DFT results

Ge2SbAlSe5 [P3m1] by rev-vdW-DF2 → calculated bandgap energy 0.4 eV
CuAl4 [Ccce], at 7.5 GPa by r2SCAN → density of states within about 0.2 eV of the Fermi energy 0.282 states/eV per atom
C15 LaNi2 [Fd-3m], -3% biaxial strain in the (001) plane by PET-OMAD-S (machine-learned potential) → lowest zone-center optical phonon frequency (negative if imaginary) 94.04 cm⁻¹
InB5N4P2 [Cm] by PBE+D3(BJ) → mass density 3.348 g/cm3, ⟨dNN⟩ 1.584 Å, length of lattice vector a 13.88 Å, cell length b 2.837 Å, lattice constant c 8.285 Å, conventional unit cell angle β 119.3 degrees
La3Ti2N3O4 [I-4m2] by PBEsol → orientationally averaged effective hole mass (harmonic average) 0.565 m₀
Li2MnO2 [P-3m1] by PBE → calculated bandgap energy 1.1 eV
W2Ni [Fm-3m] by SevenNet-l3i5 (machine-learned potential) → lowest zone-center optical phonon frequency (negative if imaginary) 138.9 cm⁻¹
Pb2AlNbO6 [P4/mmm] by HSE06@PBE → calculated bandgap energy 2.5 eV
Sr3P4 [Fdd2] by MACE-MPA-0 (machine-learned potential) → heat of formation -0.9 eV atom⁻¹
SiO2 [I41/amd], at 9 GPa by rigid-ion Morse (force field) → average volume per atom 9 A^3/atom; vs measured: SiO2 (P3221) at ambient pressure: volume 12.57 Å³/atom (diffraction)
Al4P2AsSb [Pmm2], at 6 GPa by PBE → average volume per atom 22 A^3/atom
Lu2O3 [R-3c] by PBEsol → average volume per atom 14 A^3/atom; vs measured: Lu2O3 (I213): volume 14.02 Å³/atom (diffraction)